DFT results

Formula; Symmetry; System; Theory; Remark; Result; experiment
tetragonal intermetallic Ti2Co4CuRh; P4/mmm, no. 123; superlattice with 2/2 periodicity; PBEsol; -; "crystal density 8.880 g/cm3; ⟨dNN⟩ 2.510 Å; a-axis length 3.640 Å; lattice parameter c 14.05 Å; average distance from Cu to its 12 nearest neighbors 2.520 Å; average distance from Rh to its 12 nearest neighbors 2.569 Å"; -
orthorhombic intermetallic Fe3Co; Pmmn, no. 59; -; PBEsol; doubtful; "D(E) averaged from about 0.4 eV below to about 0.4 eV above EF 1.381 states/eV per atom; degree of spin polarisation around EF 12.22 %; highest spin moment of any atom 1.129 μB"; -
tetragonal intermetallic MgCo2In; P4/mmm, no. 123; -; r2SCAN; -; "a-axis length 4.261 Å; lattice parameter c 3.078 Å; crystal density 7.635 g/cm3; ⟨dNN⟩ 2.628 Å; average distance from Co to its 8 nearest neighbors 2.628 Å"; -
Te2Se; -; 2D sheet; PET-OMat-S+D3(BJ) (machine-learned potential); -; ΔHf 0.15 eV per atom; -
BaCa2Zn2In2; R-3m; -; PBEsol; -; ΔHf -0.33 eV per atom; -
trigonal intermetallic Ti6AlSn; P-3m1, no. 164; superlattice with 2/2 periodicity; PET-MAD-S 1.6 (machine-learned potential); -; incompressibility 110 GPa; -
monoclinic Zr2PtCo3Si2Ge2; Pm, no. 6; superlattice with 2/2 periodicity; r2SCAN; -; ΔHf -0.64 eV per atom; -
trigonal Cs2BiSbS4; P3m1, no. 156; superlattice with 3/3 periodicity; PBEsol; -; computed electronic band gap 0.56 eV; -
tetragonal CoSiGe; P4/mbm, no. 127; superlattice with 1/1 periodicity; PBEsol; -; D(E) averaged from about 0.4 eV below to about 0.4 eV above EF 0.400 states/eV per atom; -
cubic CsKRuI6 (cesium potassium ruthenium iodide); F-43m, no. 216; superlattice with 1/1 periodicity; PBEsol; -; ΔHf -0.88 eV per atom; -
cubic LaAlO3; Pm-3m, no. 221; -; LDA; -; computed electronic band gap 3.49 eV; LaAlO3 (R-3c): band gap = 5.6 eV (single crystal, optical measurement)
monoclinic intermetallic MgHfZr; P2_1/m, no. 11; superlattice with 2/2 periodicity; r2SCAN; -; cell volume per atom 23.0 Å³/atom; -
trigonal Cs2MnCdBr6 (cesium manganese cadmium bromide); P-3m1, no. 164; superlattice with 1/1 periodicity; r2SCAN; -; magnetic moment per atom 0.50 μ_B/atom; -
cubic intermetallic Ti3Pb; Pm-3n, no. 223; -; rMS-RPBEl; doubtful: it includes the strain energy of another functional's geometry; ΔHf -0.14 eV per atom; -
orthorhombic intermetallic Mn2FeNi; Cmmm, no. 65; -; PBEsol; doubtful; cell volume per atom 10.3 Å³/atom; -
tetragonal CaLaTeSe; P4mm, no. 99; superlattice with 2/2 periodicity; PET-OMAD-S (machine-learned potential); -; incompressibility 52 GPa; -
A15 Cr3Rh; Pm-3n, no. 223; -; MS0; -; ΔHf 0.28 eV per atom; -
tetragonal Ti2C (titanium carbide); I4_1/amd, no. 141; -; r2SCAN; -; D(E) averaged from about 0.4 eV below to about 0.4 eV above EF 0.675 states/eV per atom; -
tetragonal Cu3FeSe2S2; P-42m, no. 111; superlattice with 2/2 periodicity; HSE06; -; computed electronic band gap 0.00 eV; -
cubic intermetallic LaAu4Ag; F-43m, no. 216; -; HSE06; -; computed electronic band gap 0.00 eV; -
orthorhombic Hf4ZrTiN2 (hafnium zirconium titanium nitride); Cmmm, no. 65; superlattice with 1/1 periodicity; OFR2; doubtful: it includes the strain energy of another functional's geometry; ΔHf -1.00 eV per atom; -
trigonal Hg3ZnSe2Te2; P3m1, no. 156; -; Stillinger-Weber (force field); -; incompressibility 50 GPa; -
monoclinic Cs2CAs2; C2/m, no. 12; -; AM05; doubtful; mh* (harmonic average over directions) 1.404 m0; -
orthorhombic intermetallic Mo2CoCu; Pmm2, no. 25; -; PET-OMat-S (machine-learned potential); -; ΔHf 0.15 eV per atom; -